- SeV (space group P6_3/mmc), -0.8% biaxial strain in the (0001) plane: HSE06 (remark: not the ground state) net spin moment 1.50 μB per atom
- C2MgMnO6 (space group R-3), -1.5% biaxial strain in the (10-10) plane: PBEsol net spin moment 0.50 μB per atom
- GaMnNi2 (space group P4/mmm), on the lattice of MnIr2Ga: r2SCAN net spin moment 1.32 μB per atom; vs experimental value: unstrained GaMnNi2 (Fm-3m): saturation moment per atom = 1.05 μB
- O6RuSrTe (space group P312), at 5 GPa: PBEsol net spin moment 0.22 μB per atom
- LiRuF6 (space group R-3): LDA net spin moment 0.38 μB per atom
- S4Se2TiV2 (space group P-3m1): HSE06 net spin moment 0.22 μB per atom
- DySc4 (space group I4/mmm): PBEsol+SOC net spin moment 0.94 μB per atom
- Al3Fe4In3Mn2 (space group I4/mmm): WC net spin moment 0.97 μB per atom
- Fe2NiPd (space group Cmmm): HSE06 net spin moment 1.86 μB per atom
- AuHfMnRh (space group F-43m): SCAN net spin moment 1.17 μB per atom
- InNNd3 (space group Pm-3m): HSE06 (remark: doubtful: the cells may be in different spin or electronic states, so their differences needn't come from the stated change) net spin moment 2.22 μB per atom
- Al3VZr2 (space group R-3m), +1.2% uniaxial strain along [0001]: HSE12s net spin moment 0.31 μB per atom
- TaVIr2O8 (space group Immm), +0.5% biaxial strain in the (001) plane: HSE06 net spin moment 0.00 μB per atom
- NiO4W (space group P2/c): HISS (remark: not the ground state) net spin moment 0.33 μB per atom
- L10 FePt (space group P4/mmm), +3% uniaxial strain along [100]: r2SCAN net spin moment 1.82 μB per atom; vs experimental value: unstrained FePt (P4/mmm): net moment = 1.7 μB/atom
- CuMoO4-III (space group P-1), -4.5% biaxial strain in the (010) plane: PBEsol+SOC (remark: not the ground state) net spin moment 0.06 μB per atom